First-principles data

CaF2 (Fm-3m, no. 225), +1% (001) biaxial strain, out-of-plane dimension fixed / PBE+D3 / theoretical min. direct gap: 7.197 eV; vs measured: unstrained CaF2 (Fm-3m): smallest direct gap = 12.1 eV (far-UV reflectance)
MgSiSb2 (R-3m, no. 166) / PET-OMAD-S (machine-learned potential) / energy difference ΔE with respect to the Pna21 phase: 39.38 meV atom⁻¹
WN2 (P-6m2, no. 187), +2% strain along [1-100], no Poisson relaxation / DFT-r2SCAN (remark: without LO-TO splitting) / highest optical phonon frequency at Γ: 1055 cm^-1
Ga2Al2SbAs3 (Fmm2, no. 42) / GLLB-SC / theoretical min. direct gap: 1.320 eV
TaNbO5 (Pm, no. 6), +2.4% (001) biaxial strain, out-of-plane dimension fixed / DFT-PBEsol (remark: without LO-TO splitting) / highest optical phonon frequency at Γ: 782 cm^-1
Ga4SeS3 (P3m1, no. 156), biaxial ε_∥ = +1%, (0001) plane / PBEsol+D3 / hole effective mass (harmonic mean over directions): 0.294 m0 / strain energy E_s: 1.544 meV atom⁻¹ / mean biaxial stress (tension positive): 1.287 GPa
ScBAlN3 (P3m1, no. 156) / DFT-PBEsol (remark: without LO-TO splitting) / highest optical phonon frequency at Γ: 1037 cm^-1
WC (P63/mmc, no. 194) / DFT-PBE / cell volume per atom: 11 A^3/atom; vs measured: WC (P-6m2): volume = 10.38 Å³/atom (diffraction)
alpha-MgCl2 (R-3m, no. 166) / PBE+D2 / theoretical min. direct gap: 5.586 eV; vs measured: band gap = 9.2 eV
InAl3N4 (Cm), +1.5% uniaxial strain along [010] / DFT-r2SCAN / strain energy E_s: 2.180 meV atom⁻¹ / axial stress under uniaxial loading (tensile positive): 4.118 GPa
HgCr2S4 (Fd-3m, no. 227), -3% uniaxial deformation along [110] / DFT-r2SCAN / largest atomic spin magnetic moment: 3.034 μ_B; vs measured: unstrained HgCr2S4 (Fd-3m): ordered moment = 2.7 μB (for Cr, 1.5 K, neutron powder diffraction)
SnSiSSe3, sheet, +2.4% biaxial strain in its plane / DFT-HSE06 / theoretical bandgap energy: 0.7 eV
Au2PtSn (Fm-3m) / MS2 / DOS within ~0.2 eV of E_F: 0.469 states/eV per atom / average electron speed at the Fermi level: 7.631 10⁵ m/s
GeSi7 (Amm2, no. 38) / DFT-HSE06 / theoretical bandgap energy: 1.1 eV
Ag9InGaBi (P3m1, no. 156) / AM05 / heat of formation: 0.0 eV per atom
Co8GeSi7 (Pm) / PET-OMat-S (machine-learned potential) / heat of formation: -0.5 eV per atom
double perovskite Ba2ScNbO6 (Fm-3m, no. 225), biaxial ε_∥ = -0.8%, (001) plane / DFT-PBEsol / theoretical min. direct gap: 2.734 eV
ScGaO3 (Cm, no. 8), biaxial ε_∥ = -1.6%, (010) plane / DFT-PBE / strain energy E_s: 5.846 meV atom⁻¹ / mean biaxial stress (tension positive): -5.106 GPa
CrCoSeTe, 2D form / DFT (LDA) / DOS within ~0.2 eV of E_F: 0.601 states/eV per atom / spin polarization near E_F: 22.49 % / largest atomic spin magnetic moment: 1.821 μ_B
AlB4P5 (Fmm2) / PBE+D3(BJ) / theoretical bandgap energy: 0.3 eV
hcp Fe (P63/mmc, no. 194) / MACE-MPA-0 (machine-learned potential) (remark: without LO-TO splitting) / highest optical phonon frequency at Γ: 201 cm^-1
B4N3P (P-6m2) / SevenNet-l3i5+D3(BJ) (machine-learned potential) (remark: doubtful: it relaxed to a cell whose proportions differ from the given one's by over 8%) / cell volume per atom: 9 A^3/atom
IrRhAl2 (P4/mmm, no. 123) / DFT-r2SCAN / cell volume per atom: 13 A^3/atom
zinc-blende InP / GW (G₀W₀@PBE) / theoretical min. direct gap: 0.940 eV; vs measured: band gap = 1.42 eV (zincblende)
TiO2(B) (C2/m, no. 12), biaxial ε_∥ = -3%, (001) plane / DFT-PBEsol / strain energy E_s: 25.56 meV atom⁻¹ / mean biaxial stress (tension positive): -11.14 GPa
Ni3AgCu2Sn2 (Cmmm, no. 65), biaxial ε_∥ = +1.6%, (100) plane / DFT-PBEsol / DOS within ~0.4 eV of E_F: 0.529 states/eV per atom
Sr2TiSnO6 (I4/m), -0.8% uniaxial strain along [001] / rigid-ion Morse (force field) (remark: doubtful) / cell volume per atom: 13 A^3/atom
fluorite-type SnO2, with the lattice vectors of ZrO2 / vdW-DF-cx (remark: without LO-TO splitting) / highest optical phonon frequency at Γ: 545 cm^-1; vs measured: unstrained SnO2 (P42/mnm): highest zone-centre phonon = 781 cm⁻¹ (Raman)
TiSSe, 2D form, with the lattice vectors of SnSSe / DFT-PBEsol / nearest-neighbor distance averaged over all atoms: 2.509 Å / vertical distance between the top and bottom atoms: 2.682 Å / average distance from the Ti site to its 6 nearest neighbors: 2.538 Å
Cd6S5Se (P3m1, no. 156) / DFT-PBEsol / m_e*: 0.10 m0
HfTiCl8 (P2) / DFT-PBE (remark: doubtful) / hole effective mass (harmonic mean over directions): 2.083 m0
CaSrHf2O6 (P4/mmm, no. 123) / DFT-PBE / cell volume per atom: 14 A^3/atom